Computed values

MoW3S6Se2 (space group Cm, #8) by GFN1-xTB (tight binding) -> hole effective mass m_h* harmonically averaged over directions 1.294 m₀
ilmenite-type CaSnO3, pressure: 12 GPa by rigid-ion Morse (force field) -> cell volume per atom 12.4 Å³ per atom; vs experiment: CaSnO3 (R-3) at ambient pressure: volume 13.29 Å³/atom (diffraction)
Zr2InS3 (space group P-3m1, #164) by LDA -> enthalpy of formation -1.49 eV atom⁻¹
Si8CGe7 (space group C2, #5), (001)-plane biaxial strain: -0.75% by GFN1-xTB (tight binding) -> strain energy 1.097 meV/atom, mean biaxial stress (tension positive) -1.126 GPa
W3MoSe8 (space group Pmm2, #25), -1.6% uniaxial deformation along [100] by rev-vdW-DF2 (remark: doubtful) -> CBM effective mass 0.66 m₀
Tl5VF8 (space group R-3m, #166) by PBE+U -> lattice parameter a 7.720 angstrom, length of lattice vector c 18.90 angstrom
TaV2MoO6 (space group R3, #146) by PBE -> electronic density of states near the Fermi level (within about 0.2 eV) 0.451 states/eV per atom, near-E_F spin polarization 75.32 %, largest local spin magnetic moment μ_spin 1.470 μ_B
Rb2TaNbO6 (space group Fm-3m, #225) by HSE06@PBE -> theoretical smallest direct gap 3.518 eV
Li2WCr3O8 (space group Cmc21, #36) by PBE+U -> largest local spin magnetic moment μ_spin 2.930 μ_B
KH (space group Fm-3m, #225) by HSE06 -> theoretical smallest direct gap 4.459 eV
Sn2SSe (space group Pmn21, #31) by LDA -> theoretical smallest direct gap 0.621 eV
NiVTe4 (space group P21/m, #11), -1.2% uniaxial deformation along [010] by MACE-MPA-0 (machine-learned potential) -> strain energy 0.357 meV/atom, uniaxial stress (tension positive) -0.377 GPa
Li8SiO6 (space group P63cm, #185) by PBEsol -> cell volume per atom 8.9 Å³ per atom; vs experiment: volume 9.03 Å³/atom (diffraction)
wurtzite BeO, +0.8% uniaxial deformation along [0001] by PBE -> average high-frequency dielectric constant 3.098; vs experiment: unstrained BeO (P63mc): electronic permittivity 2.95 (square of refractive index)
NiHgF3 (space group Pm-3m, #221), magnetic moments reversed on every other (001) plane by PBEsol (remark: doubtful) -> electronic density of states near the Fermi level (within about 0.4 eV) 0.514 states/eV per atom
ZrS2 (space group P42/nmc, #137) by PET-MAD-S 1.6+D3(BJ) (machine-learned potential) -> enthalpy of formation -1.67 eV atom⁻¹; vs experiment: ZrS2 (P-3m1): formation enthalpy -573 kJ/mol (powder, assessed value from the OECD NEA thermochemical review)
B1 InN, -0.8% uniaxial deformation along [001] by GFN1-xTB (tight binding) -> cell volume per atom 14.3 Å³ per atom; vs experiment: unstrained InN (P63mc): volume 15.39 Å³/atom (diffraction)
ilmenite-type MgMnO3 by PBE+U -> magnetic moment 0.60 μ_B/atom
K2Ge2Br3I3 (space group Cm, #8) by LAK -> CBM effective mass 0.10 m₀
RhPt2Ni (space group P3m1, #156) by LAK -> theoretical band gap 0.00 eV
Mg4PbSiO8 (space group F-43m), +2% biaxial strain in the (111) plane by PBE (remark: doubtful) -> hole effective mass m_h* harmonically averaged over directions 3.128 m₀
BaBi2Te4, sheet, on the lattice of PbBi2Te4 by PBEsol -> E_vac − E_VBM 5.59 eV
Ba2CaNb3O9 (space group Cmmm, #65) by MACE-MPA-0 (machine-learned potential) -> enthalpy of formation -2.87 eV atom⁻¹
CuCrO2 (space group C2/m) by PBE+U -> largest local spin magnetic moment μ_spin 2.409 μ_B; vs experiment: CuCrO2 (R-3m): ordered moment 2.8 μB (single crystal, for Cr, 5 K, neutron diffraction)
bcc Sr by PBE -> second-order elastic constant C44 14.66 GPa, ν_H 0.279; vs experiment: Sr (α (A1), Fm-3m): Poisson's ratio 0.28 (298 K)
Sr2MoCrO6 (space group P4/mmm, #123), (001)-plane biaxial strain: +2% by PBE (remark: not the ground state) -> theoretical band gap 0.00 eV
Fe2Pt3Ni3 (space group Cmmm), at 20 GPa by PW91 -> electronic density of states near the Fermi level (within about 0.2 eV) 0.918 states/eV per atom, near-E_F spin polarization -52.84 %, largest local spin magnetic moment μ_spin 2.935 μ_B
CsLaNF (space group R3m, #160), -1.5% uniaxial deformation along [11-20] by HSE06@PBE -> theoretical band gap 2.47 eV
AlAs (space group F-43m, #216), fixed AlP cell by PBE -> theoretical smallest direct gap 2.821 eV; vs experiment: unstrained AlAs (F-43m): smallest direct gap 3.02 eV
Li6O2ClI (space group P4/mmm, #123) by GW (G0W0 from PBE) -> theoretical band gap 6.09 eV
trigonal Te (space group P3121, #152), +1% uniaxial deformation along [11-20] by PBE+D3(BJ) -> frequency of the lowest Γ-point optical mode (negative values denote imaginary frequencies) 80.54 cm-1
Hf4NbC5 (space group R-3m, #166) by SevenNet-0 (machine-learned potential) -> enthalpy of formation -0.92 eV atom⁻¹